Simulation summary

At the GFN1-xTB (tight binding) level, GeSi2 [P3m1] shows an elastic stiffness constant C44 of 37.42 GPa, a Poisson's ratio from the Hill-averaged bulk and shear moduli of 0.277, an empirically estimated Vickers hardness of 6.352 GPa, a longitudinal wave speed c_L in a polycrystal of 6.589 km/s, a v_t (polycrystal) of 3.662 km/s and an elastic Debye temperature θ_D of 428.7 K.
According to rev-vdW-DF2, MnSb2F12 [P-1] has a formation energy from the elements of -2.35 eV per atom.
According to PBE, ordered In0.25Sc0.25Al0.5N [P-42m] (on the lattice of InGaAl2N4) has a mean nearest-neighbour (NN) spacing of 1.947 Å and an average distance from the Sc site to its 4 nearest neighbors of 2.058 Å.
In the lab, BaSnO3 (Pm-3m) shows a longitudinal speed of sound of 6150 m/s (cubic, single crystal, 298 K), a transverse speed of sound of 3.81 km/s (at 95% of the theoretical density, at room temperature, by ultrasonic pulse-echo, on a sintered polycrystal) and a Debye temperature of 497 K (single crystal, calorimetric, flux-grown, undoped). At the rigid-ion Morse (force field) level, cubic perovskite barium stannate shows a longitudinal wave speed c_L in a polycrystal of 6.206 km/s, a v_t (polycrystal) of 3.581 km/s and an elastic Debye temperature θ_D of 490.6 K.
At the SevenNet-l3i5 (machine-learned potential) level, Ba2SrZr3O9 [P-3m1] shows an elastic stiffness constant C44 of 94.16 GPa, a Poisson's ratio from the Hill-averaged bulk and shear moduli of 0.261, a longitudinal wave speed c_L in a polycrystal of 6.819 km/s, a v_t (polycrystal) of 3.877 km/s and an elastic Debye temperature θ_D of 518.0 K.
According to PW91, Os2P2NCl [Pc] (remark: doubtful: it includes the strain energy of another functional's geometry) has a formation energy from the elements of 0.11 eV per atom.
According to PBEsol, Ba2FeVO6 [Pmm2] (-0.8% uniaxial strain along [100]) has a magnetization M of 0.38 Bohr magnetons per atom.
According to SCAN, Mo6PbSn [Pm-3] (remark: doubtful: it includes the strain energy of another functional's geometry) has a formation energy from the elements of 0.25 eV per atom.
Measurements on unstrained AlAs (cubic, F-43m) find a smallest direct gap of 2.95 eV. According to WC, WZ aluminum arsenide (+3.6% biaxial strain in the (10-10) plane, other dimensions held) has a computed minimum direct energy gap of 1.136 eV.
At the PBE level, Pd2CuAg [C2/m] shows an average distance from the Cu site to its 12 nearest neighbors of 2.761 Å.
In the lab, CoNi3 (alloy, Fm-3m) shows an ordered moment of 1.9 μB (for Co, neutron diffuse scattering). At the WC level, CoNi3 [P4/mmm] shows a density of states within about 0.2 eV of the Fermi energy of 1.512 states/eV per atom, an average v_F of 1.903 10⁵ m/s, a spin polarization ratio near the Fermi energy of -79.63 % and a maximum site-projected spin moment of 1.846 Bohr magnetons.
When CdCr2S4 (spinel, Fd-3m) is measured, the density is 4.259 g/cm³ (theoretical full density). At the PBE level, cadmium chromium sulfide thiospinel (spins alternating (001) planes) shows a mass per unit volume of 4.201 g/cm^3 and a mean nearest-neighbour (NN) spacing of 2.434 Å.